compound; space group; case; measured; functional; remark; result
monoclinic InGaAl2S6; Pm; -; -; DFT (PBEsol); -; mean distance from S to its 2 nearest neighbours 2.313 Å
hexagonal ZrSiC2; P6_3mc; Sc_Zr, x_Sc = 12.5%; -; DFT (PBEsol); -; "theoretical widest gap near the Fermi level 0.397 eV; theoretical gap between filled and empty levels 0.000 eV"
beta-MgCl2; -; (0001) biaxial strain, ε∥ = +1%; unstrained MgCl2 (P-3m1): a = 3.641, c = 5.927 Å (diffraction); rVV10; -; "lattice constant a 3.693 Å; lattice constant c 5.746 Å"
Li4Ag4S3O; Imm2; -; -; revPBE+D3(BJ); -; mean electron mass 0.40 electron masses
monoclinic GaAlAs2; Cm; neutral H_i, vs. pure elements, 32 atoms/cell; -; DFT (PBEsol); -; defect formation energy 1.56 eV
hexagonal HfMoN2; P-6m2; neutral Vac_Mo, 32-atom host supercell; -; r2SCAN meta-GGA; -; "mean outward shift of the defect site's first shell of neighbours 0.179 Å; largest shift of a host atom 0.326 Å"
tetragonal BaSrTa2O6; P4/mmm; neutral Vac_O (site 3 of 3), vs. pure elements, 30 atoms/cell; -; DFT (PBEsol); -; defect formation energy 6.42 eV
rhombohedral SnBiSbTe4; R3m; sheet, 2 layers thick; -; DFT-LDA; -; electron affinity 4.54 eV
In3GaAs2Sb2; P3m1; Pb substituting for Ga, 1 in 4; -; PBE+D3(BJ); doubtful: the moment doesn't fit the electron count, so bands are partly filled on this k-mesh; "net spin moment of the cell 0.586 μB; largest spin moment on one atom 0.115 μB"
tetragonal Mg2AgCuAs2(001) slab; P-4m2; slab thickness = 6.6 Å; -; vdW-DF2; -; work function 3.50 eV
trigonal WMoN2; P3m1; C_N (site 4 of 4), 1 out of 16; -; DFT (PBE); -; density of states within about 0.4 eV of the Fermi level 0.428 states/eV per atom
orthorhombic AuGa(010) slab; Pnma; slab thickness = 7.5 Å; -; DFT (PBE); -; "mean distance to the nearest neighbour 2.614 Å; distance between the film's outermost nuclei 5.794 Å; shortest distance between two atoms 2.610 Å"
tetragonal MgZnO2; P-4m2; neutral Vac_Zn, vs. pure elements, 32 atoms/cell; -; MACE-MPA-0 (machine-learned potential); -; defect formation energy 4.36 eV
cubic K2SiF6; -; -; optical gap = 9.6 eV (powder, 7.3 K, exciton peak in synchrotron VUV luminescence excitation spectrum); PBE+D3(BJ); -; "theoretical widest gap near the Fermi level 7.548 eV; theoretical gap between filled and empty levels 7.548 eV"
monoclinic Nb4P4SeS3; C2; -; -; PET-MAD-S 1.6 (machine-learned potential); -; energy of formation -0.93 eV per atom
rhombohedral MgCdTe2(11-20) slab; R3m; slab thickness = 6.9 Å; -; DFT (PBEsol); -; electron affinity 3.58 eV
Al5GaN6; P31m; (10-10) surface, 4.7 Å film; -; DFT-LDA; -; theoretical smallest direct gap 1.984 eV
beta-Ag2Te; P21/c; -; -; RPBE; doubtful; density of states within about 0.4 eV of the Fermi level 0.058 states/eV per atom
rutile SnO2(100) slab; P4_2/mnm; slab thickness = 4.8 Å; bulk SnO2 (P42/mnm): band gap = 3.59 eV; HSE06@PBE; -; theoretical band gap 3.21 eV
monoclinic RuCoSi2; P2_1; -; -; PET-OMat-S (machine-learned potential); -; lowest optical phonon at the zone centre (negative if imaginary) 139.9 cm⁻¹
trigonal AlBNSb(11-20) slab; P3m1; slab thickness = 5.1 Å; -; PET-OMat-S (machine-learned potential); -; surface energy 0.42 J/m²
delta′-NbN(10-10) slab; -; slab thickness = 10.1 Å; NbN (phase not stated): work function = 3.92 eV; r2SCAN meta-GGA; -; work function 3.98 eV
W2MoS6; -; neutral S vacancy (next to 2 Mo and 1 W) in a sheet, 27-atom cell; -; DFT (PBE); -; ionization potential 5.65 eV
tetragonal RuO2; P4_2/mnm; -; -; optB88-vdW; -; density of states within about 0.4 eV of the Fermi level 0.624 states/eV per atom
Ga3As2Sb; P3m1; (11-20) surface, 6.2 Å film; -; HSEsol; -; electron affinity 4.66 eV
CuPt-type Ga2AsSb(11-20) slab; -; slab thickness = 4.2 Å; -; DFT-LDA; doubtful: it includes the strain energy of another functional's geometry; surface energy 0.56 J/m²
CaCl2; Fm-3m; (110) surface, 9.4 Å film; -; DFT (PBEsol); -; surface energy 0.27 J/m²
hexagonal TaNb6P7; P-6m2; neutral Vac_Nb (site 2 of 3), 42-atom host supercell; -; DFT (PBE); -; "mean outward shift of the defect site's first shell of neighbours -0.005 Å; largest shift of a host atom 0.054 Å"
tetragonal BaCdSbF(100) slab; P4/nmm; slab thickness = 9.3 Å; -; PBE+D3(BJ); -; ionization potential 3.21 eV
triclinic Ge2SnSiO8; P1; neutral Vac_O (site 2 of 8), vs. pure elements, 36 atoms/cell; -; PBEsol+D3(BJ); doubtful: it includes the strain energy of another functional's geometry; defect formation energy 2.88 eV
tetragonal In3P2As(100) slab; I-4m2; slab thickness = 6.3 Å; -; PBE+D4; -; theoretical smallest direct gap 1.017 eV
monoclinic BiSbTe3; P2/m; -; -; PBE+D3(BJ); -; "lattice constant a 7.505 Å; lattice constant b 4.325 Å; lattice constant c 10.30 Å; density 7.309 g/cm³; mean distance to the nearest neighbour 3.053 Å; β of the conventional cell 104.1 °"